First-principles data

When MnSn8Ge15O48 (space group P1) is calculated with r²SCAN (remark: the magnetic order is undecided), the largest atomic moment is 2.26 μB, the magnetisation is 0.04 T and the lead of parallel spins over the best other order is 0.0 meV per magnetic atom.
We ran r²SCAN+rVV10 on CuBe2GaTe4 (space group I-4) and found that its shear modulus is 35 GPa and its Young's modulus is 88 GPa.
We ran RPBE on Mg6GaGe2 (space group Immm) and found that its adsorption energy of H by RPBE is -0.10 eV.
When rutile iridium dioxide is calculated with r²SCAN, the density is 11.69 g/cm³, the energy above competing phases is -247 meV/atom, the cohesive energy is 5.19 eV/atom and the states at Fermi level is 0.47 per eV per atom. When IrO2 (P42/mnm) is measured, the density is 11.72 g/cm³ (tetragonal) and the cohesive energy is 4.6736 eV per atom (tetragonal, 0 K).
When the (110) facet of ZrNi4In (space group F-43m) is calculated with r²SCAN, the surface energy is 1.9 J/m2.
When the (130) facet of Zr4GaN2 (space group Cmcm) is calculated with the study of adsorption in HSE06+D4 (starting from r²SCAN's structures), the adsorption energy of H by HSE06+D4 is -1.63 eV.
When ScNiGa2 (space group Cmcm) is calculated with r²SCAN, the volume is 15 Å³/atom. In the lab, ScNiGa2 (Cmcm) shows a volume of 15.59 Å³/atom (diffraction).
When wurtzite CdS (space group P63mc) is calculated with HSE06, the calculated least direct gap is 2.19 eV and the calculated band gap with spin-orbit coupling is 2.17 eV. When it is measured, the band gap is 2.5 eV (wurtzite, bulk) and the band gap is 2.42 eV (wurtzite, at Γ).
We ran r²SCAN+rVV10 on a neutral missing sulfur atom in Ba2ZrS4 (space group I4/mmm) and found that its change of the net moment by a vacancy is 0.00 μB.
When an aluminum interstitial defect in beta-triboron silicide is calculated with r²SCAN, against HSE06's band edges, the defect's deepest level, from the nearer band edge is 1.02 eV.
We ran PBEsol on CaNbN2 (space group R-3m) and found that its net magnetic moment is 0.0 μB/atom.
When the (11-20) facet of alpha-tin monotelluride is calculated with r²SCAN, the surface energy is 0.3 J/m2.
We ran r²SCAN on the (100) facet of Mg2Pt3In (space group Cmmm) and found that its surface energy is 1.4 J/m2.
When the (112) facet of CuIn3P2Te2 (space group Fmm2) is calculated with r²SCAN, the surface energy is 0.5 J/m2.
When Ca2CrO4 (space group Pnma) is calculated with r²SCAN+U, the density is 3.23 g/cm³ and the energy above competing phases is 3 meV/atom.
When Ta2W7Si18 (space group P42/mmc) (no spin) is calculated with r²SCAN, the formation energy is -0.3 eV/atom.